Simulation summary

1. CsAg2F7 [Pmc21, No. 26]: r2SCAN volume 18.0 Å³/atom
2. PbMg(CO3)2 [R-3c]: r2SCAN shear modulus 33 GPa, Young's modulus 87 GPa
3. TlAuS2 [P3121, No. 152]: r2SCAN+rVV10 shear modulus 11.5 GPa, Young's modulus 30.6 GPa
4. Ac3AgSnS7 [P21]: HSE06 volume 26.6 Å³/atom
5. La2FeGaO6 [P21/c, No. 14]: r2SCAN+U density 6.88 g/cm³, energy above competing phases 7 meV/atom
6. Ni3V2O8 [R-3m, No. 166]: HSE06 computed band gap 3.62 eV; vs experiment: Ni3V2O8 (Kagome staircase, Cmce): band gap = 2.29 eV (single crystal, 300 K, optical absorption)
7. CrN [P63/mmc, No. 194]: r2SCAN largest atomic moment 2.19 μB, magnetisation 0.00 T, lead of parallel spins over the best other order -422 meV per magnetic atom; vs experiment: CrN (orthorhombic antiferromagnetic, Pnma): ordered moment = 2.36 μB (for Cr, neutron diffraction)
8. LiGaSiS4 [I-4]: HSEsol volume 20.7 Å³/atom
9. Sr3CoWO8 [Cm, No. 8]: a learned potential, which relaxed it where DFT didn't volume, as a learned potential alone relaxes it 14.57 Å³ per atom, formation energy, as a learned potential alone relaxes it -2.479 eV per atom, energy above rivals, as a learned potential alone relaxes it 132 meV per atom
10. Tl2HgGeS4 [I-42m, No. 121]: a fit to the RPA's screening (on r2SCAN's bands) inverse range of the screening 1.23 Å⁻¹
11. MnVO4 [Cc, No. 9]: r2SCAN+U largest atomic moment 3.29 μB, magnetisation 0.74 T, lead of parallel spins over the best other order 1.7 meV per magnetic atom
12. RhIr3S6 [R3]: r2SCAN formation energy -0.54 eV/atom
13. La3Ni2B2N3 [I4/mmm, No. 139]: r2SCAN bulk modulus 153 GPa
14. B8 MgTe: PBE formation energy -0.83 eV/atom; vs experiment: MgTe (P63mc): formation enthalpy = -208 kJ/mol (powder, tabulated experimental enthalpy)
15. Na3O(N3) [R-3m, No. 166]: r2SCANh formation energy -0.58 eV/atom
16. RbCoO2 [I-42d, No. 122]: HSE06 computed band gap 2.84 eV